| Compound | Space group | Case | Method | Remark | Result | experiment |
|---|---|---|---|---|---|---|
| cubic BaSnN3 | Pm-3m | at a pressure of 3 GPa | PW91 | - | DOS within ~0.2 eV of EF 1.157 states/eV per atom | - |
| orthorhombic Li4TlCrO4 | Fmm2 | - | r²SCAN | - | largest atomic spin magnetic moment 2.870 Bohr magnetons | - |
| Cs3YBr6 | Fm-3m | at 1.5 GPa | DFT-LDA | doubtful | directional harmonic mean hole mass ⟨1/mh*⟩⁻¹ 2.012 m_0 | - |
| anatase TiO2 | I41/amd | +2% biaxial strain in the (001) plane, other dimensions held | PBE0 | - | theoretical band gap 4.2 eV | unstrained TiO2 (anatase, I41/amd): band gap 3.2 eV |
| monoclinic CsKGe2Br6 | Pm | under uniaxial strain of -3% in the [100] direction | PET-OMAD-S (machine-learned potential) | - | average volume per atom 34 Å^3/atom | - |
| trigonal ordered Cs0.5Li1.5S | P-3m1 | ε_biax = +1% in the (0001) plane | GW (G0W0 from LDA) | - | theoretical direct band gap 4.631 eV | - |
| rhombohedral ordered Sn0.25Si0.75 | R3m | - | GGA-PBEsol | - | shear modulus (VRH average) 47.06 GPa; E_Hill 116.2 GPa; elastic stiffness coefficient c11 141.2 GPa; elastic stiffness coefficient c12 41.56 GPa; elastic stiffness coefficient c13 34.30 GPa; elastic stiffness coefficient c33 154.0 GPa | - |
| PbCaTi2O6 | I-42m | - | DFT-LDA | doubtful | effective mass of electrons 0.82 m_0 | - |
| monoclinic BaSrHfTiO6 | Cm | under uniaxial strain of +1% in the [001] direction | r²SCAN | - | ΔE vs. the undeformed cell 1.024 meV/atom; axial stress under uniaxial loading (tensile positive) 2.708 GPa | - |
| rhombohedral ordered Mg0.5Zn0.5O | R3m | ε_biax = -2.25% in the (10-10) plane | PET-OMAD-S (machine-learned potential) | - | average volume per atom 12 Å^3/atom | - |
| wurtzite GaP | P63mc | +2% biaxial strain in the (0001) plane | GGA-PBE | without LO-TO splitting | highest phonon wavenumber at q = 0 (without LO–TO splitting) 348 cm⁻¹ | unstrained GaP (zincblende, F-43m): highest zone-centre phonon 365 cm⁻¹ (quoted experimental phonon frequency) |
| rhombohedral ScYO3 | R3c | in the ScBiO3 lattice | GGA-PBEsol | - | mean NN distance 2.147 Å; average distance from the Y site to its 6 nearest neighbors 2.324 Å | - |
| Ga5AlN6 | P31m | +0.75% biaxial strain in the (0001) plane | optB88-vdW | - | theoretical direct band gap 2.084 eV | - |
| CsCl-type cobalt aluminide | - | - | GGA-PBE | - | DOS within ~0.2 eV of EF 0.447 states/eV per atom; average electron speed at the Fermi level 3.081 10⁵ m/s; shear modulus (VRH average) 109.7 GPa; E_Hill 273.5 GPa; elastic stiffness coefficient c11 280.4 GPa; elastic stiffness coefficient c12 129.6 GPa | Young's modulus 294 GPa (B2) |
| K2V2Sb2O7 | P-3m1 | - | PBE+U | - | formation energy per atom -2.1 eV per atom | - |
| molybdenum diselenide | - | 2D sheet | HSEsol | - | EA 3.7 eV | - |
| orthorhombic Zr3GeO8 | Pmmm | - | r²SCAN | - | effective mass of electrons 1.00 m_0 | - |
| wurtzite cadmium sulfide | - | (0001) in-plane biaxial strain of +3%, no out-of-plane cell relaxation | DFT-LDA | - | frequency of the lowest Γ-point optical mode (negative values denote imaginary frequencies) 47.15 cm⁻¹ | - |
| trigonal ordered Ge0.25Si0.75O2 | P3 | under uniaxial strain of +0.8% in the [0001] direction | GGA-PBEsol | - | theoretical band gap 4.7 eV | - |
| ZnBi2Te4 | - | 2D sheet, in the MnBi2Te4 lattice | GGA-PBE | - | mean NN distance 3.003 Å; thickness excluding van der Waals radii 10.84 Å; average distance from the Zn site to its 6 nearest neighbors 2.933 Å | - |
| orthorhombic TaNb5N6 | Imm2 | uniaxial [001] strain of -3%, laterally clamped | GGA-PBEsol | - | DOS within ~0.4 eV of EF 0.131 states/eV per atom; ΔE vs. the undeformed cell 19.52 meV/atom; axial stress under uniaxial loading (tensile positive) -19.87 GPa | - |
| orthorhombic ordered Ga0.25Sc0.75N | Pmmm | - | PET-OMat-S (machine-learned potential) | - | average volume per atom 11 Å^3/atom | - |
| ZnTe | F-43m | - | GW (G0W0 from PBE) | - | theoretical direct band gap 1.952 eV | band gap 2.28 eV (298 K) |
| monoclinic platinum diarsenide | C2/c | in the NiAs2 lattice | TPSS | - | theoretical direct band gap 0.554 eV | - |